Simulation summary

At the PBE+D3(BJ) level, a 2D slab of S₂Ta shows a ΔEf of -1.06 eV/atom.
According to PBEsol, Ti2CoCu (P4/nmm) has a net magnetic moment μ of 0.27 μB/atom.
In experiments on AsLaRh (I41md), the volume is 21.84 Å³/atom (diffraction). At the r2SCAN level, AsLaRh (I4₁md, no. 109) shows an average volume per atom of 22.0 Å^3/atom.
At the PBE+D3(BJ) level, a sheet of Bi2SSe2 (two layers, parallel, Se over Se) shows a bilayer binding energy of 0.225 J/m².